AgCuS (space group Cmcm), (010)-oriented surface, thickness t = 10.1 Å by r²SCAN → theoretical bandgap 0.59 eV; vs measured: bulk AgCuS (room-temperature orthorhombic (beta), Cmc21): band gap 1.25 eV (powder, 300 K, diffuse reflectance)
TlGaSeTe (space group R3m), ultrathin sheet, 3 ML by LDA → N(E) within ~0.2 eV of E$_{F}$ 0.096 states/eV per atom
Pd$_{2}$SeO (space group Fmmm) by LDA (remark: doubtful) → N(E) within ~0.4 eV of E$_{F}$ 0.480 states/eV per atom
Ga$_{2}$AlP$_{2}$Sb (space group P3m1) by PET-MAD-S 1.6 (machine-learned potential) → volume per atom 23.0 Å^3/atom